Computed values

rhombohedral BiSbSe3 [R3m], free-standing 2D crystal, layer number N = 1 by PBE+D3(BJ) → formation enthalpy -0.26 eV/atom
(001) rock salt ZrN surface [Fm-3m], 4.6 Å thick film by WC (remark: doubtful: it includes the strain energy of another functional's geometry) → surface formation energy 1.65 J/m²
2H-SnS2 [P-3m1], sheet, 4 layers by HSE06@PBE → electron affinity 4.98 eV; vs experimental value: SnS2 (P-3m1): electron affinity = 4.24 eV
(11-20) rhombohedral PbSnSTe surface [R3m], 6.5 Å thick film by PBEsol → ionization potential 4.41 eV
InI [Cmcm], (001) surface, 11.7 Å film by PBEsol → mean distance to the closest neighbouring atom 3.189 angstrom, distance between the top and bottom atomic planes of the slab 9.339 angstrom, min. internuclear distance 3.143 angstrom
vacancy-ordered double perovskite Rb2SnBr6 [Fm-3m] by r2SCAN → formation enthalpy -1.52 eV/atom
Y4CdAs4S [R3m], (11-20) surface, 9.0 Å film by LDA → ionization potential 4.69 eV
(11-20) CuPt-ordered InAs0.5Sb0.5 surface, 8.9 Å thick film by PBEsol+D3 → electron affinity 3.85 eV
(100) orthorhombic Ga3AsP2 surface [Cmc2_1], 11.6 Å thick film by PBEsol → mean distance to the closest neighbouring atom 2.343 angstrom, distance between the top and bottom atomic planes of the slab 10.08 angstrom, min. internuclear distance 2.293 angstrom
hexagonal Ta5Si3 [P63/mcm], neutral Si vacancy, 32-atom cell, Ta-rich by MACE-MPA-0 (machine-learned potential) → E_form 1.74 eV
monoclinic In3Al2P4As [Cm], neutral Al vacancy (site 1 of 2), 30-atom supercell, referenced to the pure elements by revPBE+D3 (remark: doubtful: it includes the strain energy of another functional's geometry) → E_form 3.36 eV
(100) orthorhombic TiNiGe surface [Pnma], 12.3 Å thick film by PBE → work function Φ 2.95 eV
TiCrO4 [Cmmm], (010) surface, 13.0 Å film by revPBE+U → mean density of states in a window of roughly ±0.2 eV centred on E_F 0.290 states/eV per atom, spin polarization near the Fermi level 99.96 %, maximum local spin moment 2.663 Bohr magnetons
alpha-cristobalite SiO2 [P4_12_12] by PBEsol → formation enthalpy -2.85 eV/atom; vs experimental value: formation enthalpy = -3.142 eV/atom (α-cristobalite, 298 K)
monoclinic Bi8O8Te3Se [C2/m] by r2SCAN+D4 → average electron effective mass 0.16 m_e
monoclinic ordered HfTe1.5S1.5 [Pm], free-standing 2D crystal, layer number N = 1 by LDA (remark: doubtful) → work function Φ 4.88 eV
BiSb3Se3Te3 [Cm] by MACE-MPA-0+D3(BJ) (machine-learned potential) → mean atomic volume 29.4 Å3/atom
(10-11) AlB2-type NbB2 surface [P6/mmm], 8.3 Å thick film by PBEsol → work function Φ 4.37 eV; vs experimental value: NbB2 (P6/mmm): work function = 3.65 eV (probably effective work function, thermionic emission)
CdInGaSe4 [I-4] by PBE → ρ 5.124 g/cm^3, mean distance to the closest neighbouring atom 2.516 angstrom, lattice constant a 5.859 angstrom, c-axis length 11.57 angstrom, average distance d_avg from In to the 4 nearest atoms 2.641 angstrom, average distance d_avg from Ga to the 4 nearest atoms 2.456 angstrom
triclinic Ge2SnSiO8 [P-1] by MACE-MPA-0 (machine-learned potential) → mean atomic volume 9.9 Å3/atom
monoclinic HgMg3Zn2S4Se2 [Cm] by PBE → formation enthalpy -0.96 eV/atom
trigonal NiCu2Al [P3m1] by PBE → bulk modulus B_0 135 GPa
CdZn2Se3 [P3m1] by r2SCAN → calculated largest eigenvalue gap in the neighborhood of the Fermi level 1.328 eV, calculated highest occupied to lowest unoccupied eigenvalue gap 1.328 eV
CaSb2 [P21/m], (010) surface, 4.3 Å film by PW91 → work function Φ 4.22 eV
ScTaGe4 [F222] by PBE → formation enthalpy -0.34 eV/atom
MgCd2S3 [P63mc], Hg substituting for Cd (site 2 of 2), 1 in 12 by PET-OMat-S+D3(BJ) (machine-learned potential) → substitution energy 1.00 eV
rhombohedral CoNi3Si4 [R3], Mn substitutional on Co, 1/4 substitution by BLYP → mean density of states in a window of roughly ±0.4 eV centred on E_F 0.345 states/eV per atom
(010) alpha-V2O5 surface [Pmmn], 11.5 Å thick film by PBEsol → ionization potential 6.68 eV
monoclinic ordered In0.375Al0.625N [Pm], neutral N vacancy (site 6 of 8), 32 atoms per supercell by r2SCAN → mean radial displacement of the defect's first coordination shell (positive outward) 0.032 angstrom, maximum displacement of a host atom from its unrelaxed position 0.426 angstrom
(100) tetragonal ZrO2 surface [P4_2/nmc], 9.0 Å thick film by LDA → ionization potential 5.60 eV
α-SnSe [Pnma], sheet, 2 layers by rev-vdW-DF2 → ionization potential 4.52 eV; vs experimental value: SnSe (orthorhombic (GeS-type, Pnma)): ionisation energy = 4.92 eV ((100) face, XPS secondary cut-off)
Si3C [P-4m2], neutral Si interstitial, 32-atom cell by BLYP → mean density of states in a window of roughly ±0.4 eV centred on E_F 0.093 states/eV per atom